DFT results

- Bi2 O2 Se1 (I4/mmm, tetragonal), +2.25% (001) biaxial strain: PW91 (remark: doubtful: the gap is so narrow that the bands may be inverted) conduction-band effective mass 0.15 m_e [measured: unstrained Bi2 O2 Se1 (I4/mmm): electron mass = 0.37 m_e (along c)]
- O3-NaScO<sub>2</sub>, biaxially strained by +2% in the (0001) plane, cell otherwise fixed: r²SCAN conduction-band effective mass 1.26 m_e